Computed values

Ti₃Hf₂CrN₆ (space group P6̄)
functional: GGA-PBE
remark: doubtful: it includes the strain energy of another functional's geometry
ΔEf: -1.38 eV per atom

Mn₂SeSO₈ (space group Amm2), spin-restricted
functional: GGA-PBEsol
volume: 10.9 Å^3/atom

ordered Rb₀.₅K₀.₅Br₀.₅I₀.₅ (space group P4/mmm), ε_biax = +3.6% in the (001) plane, all other strains zero
functional: PBE0
theoretical smallest direct gap: 5.550 eV

HfSiC₂ (space group P6₃mc)
functional: GGA-PBE
me*: 0.34 m0

ordered Sn₀.₅Ge₀.₅ (space group P6₃mc)
functional: PBE0
theoretical electronic band gap: 0.27 eV

AgNbO3 (space group P4/mbm), -2% biaxial strain in the (001) plane
functional: MACE-MPA-0 (machine-learned potential)
volume: 12.4 Å^3/atom
experimental value: unstrained AgNbO3 (Pbcm): volume 12.15 Å³/atom (292 K, diffraction)

CdPt7 (space group Fm-3m)
functional: GFN1-xTB (tight binding)
lowest ω_opt(Γ) (< 0 if imaginary): 58.96 cm⁻¹

NbPBr (space group P3m1)
functional: LDA (VWN)
near-Fermi-level density of states (DOS, window half-width ≈ 0.2 eV): 0.896 states/eV per atom
mean magnitude of the group velocity on the Fermi surface: 2.954 10⁵ m/s